Simulation summary

formula; symmetry; method; result; experiment
Nowotny–Juza LiZnP; -; BEEF-vdW; lattice constant a 5.770 Å; a = 5.756 Å (powder)
LaNi12B6; Cmc21; BEEF-vdW; magnetic moment 0.00 μB per atom; -
C54 TiSi2; Fddd; vdW-DF2; "elastic constant C33 322 GPa; elastic constant C44 65.7 GPa; elastic constant C66 90.8 GPa"; -
alpha-As2Te3; C2/m; HSEsol, Reuss's bound, as under hydrostatic pressure; bulk modulus 24 GPa; bulk modulus = 24 GPa (powder, high-pressure X-ray diffraction)
TlBiTe2; R-3m; HSE06; calculated least direct gap 0.76 eV; -
kotoite (Mg3(BO3)2); -; BLYP; static dielectric constant 8.1; static permittivity = 7.2 (ceramic, at 16 GHz)
o-LuFeO3; -; revPBE; "lattice constant a 5.626 Å; lattice constant b 7.717 Å; lattice constant c 5.253 Å"; a = 5.215, b = 5.554, c = 7.564 Å (orthorhombic perovskite, Pbnm setting, powder XRD, on the paper's own axes)
Pd(IO3)2; Pbca; r2SCAN+rVV10; cohesive energy 3.07 eV per atom; -
GdPd; Cmcm; PBE; spin moment of Gd 6.97 μB; -
K2Mg(CO3)2; R-3m; revTPSS; volume 12.3 Å³ per atom; -
tetragonal BiOCl; P4/nmm; LAK; calculated band gap 3.22 eV; band gap = 3.44 eV (tetragonal, powder, UV-vis diffuse reflectance)
MAX-phase Ti2AlN; -; vdW-DF3-opt2; "longitudinal speed of sound 8.61 km/s; transverse speed of sound 5.27 km/s; Debye temperature 736 K"; longitudinal speed of sound = 8553 m/s, or 8.553 km/s (211 MAX phase), transverse speed of sound = 5328 m/s (211 MAX phase), Debye temperature = 740 K (211 MAX phase, from elastic constants)